First-principles data

Formula & Space group & Case & Method & Remark & Result & experiment \\
\hline
AuInTe2 & P1 & +1.6% biaxial strain in the (001) plane & MS0 & - & calculated band gap 0.95 eV & - \\
Ti2SiC MAX phase & - & - & PBEsol & - & mean atomic volume 12.6 Å³/atom & - \\
BaPt2Al2 & I4/mmm & on the lattice of BaPt2Zn2 & PBEsol & - & c-axis resistivity–mean free path product 18.39 10⁻¹⁶ Ω m² & - \\
CdHg3SeS2Te & Cm & - & vdW-DF3-opt1 & - & mixing energy relative to CdHg3Se3Te and CdHg3S3Te in the R3m structure 1.922 meV atom⁻¹ & - \\
TaRh2 & Cmcm & - & HSE06 & - & mean atomic volume 14.9 Å³/atom & - \\
InAl6Sb3As4 & C2/m & at 2 GPa & LDA & - & mean atomic volume 19.9 Å³/atom & - \\
Pb2BiNbO6 & R3 & - & r2SCAN+rVV10 & - & average electron effective mass 0.84 m0 & - \\
Mg2TeSe & P-4m2 & - & PET-OMAD-S (machine-learned potential) & - & G_Hill 10.91 GPa; Hill Young's modulus E_H 29.91 GPa; largest normal-mode wavenumber at the simulation cell's Brillouin-zone center 289.3 cm-1; mixing energy relative to MgTe and MgSe in the F-43m structure 15.36 meV atom⁻¹; Poisson's ratio (Hill) 0.370; polycrystalline P-wave velocity 3.846 km s⁻¹ & - \\
Ni10SnSb & C2/m & - & optB86b-vdW & doubtful: it includes the strain energy of another functional's geometry & mixing energy relative to Ni5Sb and Ni5Sn in the Cmmm structure 0.061 meV atom⁻¹ & - \\
VRhGe & F-43m & - & HSE06 & - & frequency of the lowest Γ-point optical mode (negative values denote imaginary frequencies) 228.6 cm-1 & - \\
strontium thioaluminate & I422 & - & MACE-MPA-0+D3(BJ) (machine-learned potential) & - & mean atomic volume 22.8 Å³/atom & - \\
ramsdellite TiO2 & Pnma & -1.2% biaxial strain in the (100) plane & r2SCAN & - & mean atomic volume 11.2 Å³/atom & unstrained TiO2 (Pnma): volume = 11.43 Å³/atom (diffraction) \\
Sc2GeSb2Te7 & P-3m1 & - & rVV10 & - & elastic stiffness c13 19.08 GPa; elastic stiffness c33 46.00 GPa; elastic stiffness c44 14.79 GPa; Poisson's ratio (Hill) 0.268 & - \\
Be2PN3 & Cmc21 & - & PBEsol & - & average electron effective mass 0.56 m0 & - \\
MgLaNi2Ge2 & P-3m1 & - & PBEsol & - & elastic stiffness c33 159.0 GPa; elastic stiffness c44 56.02 GPa; direction-averaged Drude plasma frequency 4.294 eV; basal-plane Drude plasma energy ħω_p 4.605 eV; intraband plasma energy for polarisation parallel to the c axis 3.591 eV; mean ρ_0 × λ over crystal directions 12.18 10⁻¹⁶ Ω m² & - \\
wurtzite MgTe & P63mc & +3% shear strain between [11-20] and [1-100] & r2SCAN & - & ΔE vs. the undeformed cell 1.227 meV atom⁻¹; shear stress component 0.388 GPa & - \\